Computed values

Compound  Space group  System  Method  Remark  Maximum zone-center phonon frequency (no LO-TO splitting) [cm⁻¹]  experiment
Pt2HfSe3Te3  P3m1, trigonal  -  r2SCAN+D3(BJ)  without LO-TO splitting  225  -
Al5Ir4Ta  P4/mmm, tetragonal  -  PBEsol  without LO-TO splitting  444  -
InSbSeTe2  C2/m, monoclinic  +3% strain along [010], no Poisson relaxation  rVV10  without LO-TO splitting  161  -
ZnAuPtSr  R3m, rhombohedral  -  PBEsol  without LO-TO splitting  200  -
GaPt2TiSr  I-4m2, tetragonal  -1.5% (001) biaxial strain  PET-OMAD-S (machine-learned potential)  without LO-TO splitting  249  -
InCuSb  Fmmm, orthorhombic  -  PBEsol  without LO-TO splitting  154  -
Ga2AlBAs4  R3m  -  PET-OMAD-S (machine-learned potential)  without LO-TO splitting  621  -
tetragonal barium tungstate  -  [110]–[001] shear strain: +2.4%  PBEsol  without LO-TO splitting  920  unstrained BaWO4 (scheelite, I41/a): highest zone-centre phonon 926 cm⁻¹ (single crystal, 300 K, Raman scattering)
W2GaCuO6  R3, rhombohedral  -  r2SCAN  without LO-TO splitting  670  -
Ba2LaNbO6  I4/m  +1.6% uniaxial strain along [100], other dimensions held  HSE06  without LO-TO splitting  773  -
Ag2SbOF5  Imm2, orthorhombic  -  r2SCAN  without LO-TO splitting  755  -
ThCdAg2Te4  P2/m, monoclinic  -  PBEsol  without LO-TO splitting  144  -